DFT results

- Cu2GaBS4 (space group I-4, tetragonal): PET-OMAD-S (machine-learned potential) (remark: without LO-TO splitting) top zone-centre optical mode 610 cm^-1
- Al5P4Sb (space group R3m, rhombohedral): r2SCAN meta-GGA (remark: without LO-TO splitting) top zone-centre optical mode 468 cm^-1
- TaNb2C2 (space group R-3m): DFT (PBEsol) (remark: without LO-TO splitting) top zone-centre optical mode 652 cm^-1
- Sb4Se3 (space group R-3m), at 1 GPa: PET-OMat-S+D3(BJ) (machine-learned potential) (remark: without LO-TO splitting) top zone-centre optical mode 192 cm^-1
- rock-salt CaO, +4.5% [110]/[001] shear strain: DFT (PBEsol) (remark: without LO-TO splitting) top zone-centre optical mode 275 cm^-1 [experimental value: unstrained CaO (Fm-3m): highest zone-centre phonon 311 cm⁻¹]
- Zr2Ti3Ir (space group R-3m, rhombohedral): r2SCAN meta-GGA (remark: without LO-TO splitting) top zone-centre optical mode 336 cm^-1
- ScZr2N3 (space group P-3m1, trigonal): DFT (PBEsol) (remark: without LO-TO splitting) top zone-centre optical mode 542 cm^-1
- Mg2ZrAu4Ge (space group P4/mmm, tetragonal): SevenNet-0 (machine-learned potential) (remark: without LO-TO splitting) top zone-centre optical mode 246 cm^-1
- YNbN2 (space group P63/mmc): HISS (remark: without LO-TO splitting) top zone-centre optical mode 719 cm^-1
- Ga3AlN4 (space group I-42m, tetragonal), under uniaxial strain of -3% in the [001] direction: GFN1-xTB (tight binding) (remark: without LO-TO splitting) top zone-centre optical mode 519 cm^-1
- Li2CaMgBr4Cl2 (space group P1, triclinic), under uniaxial strain of -2% in the [010] direction: DFT (PBEsol) (remark: without LO-TO splitting) top zone-centre optical mode 302 cm^-1
- BaPBiO6 (space group P312), on the lattice of BaVBiO6: r2SCAN meta-GGA (remark: without LO-TO splitting) top zone-centre optical mode 686 cm^-1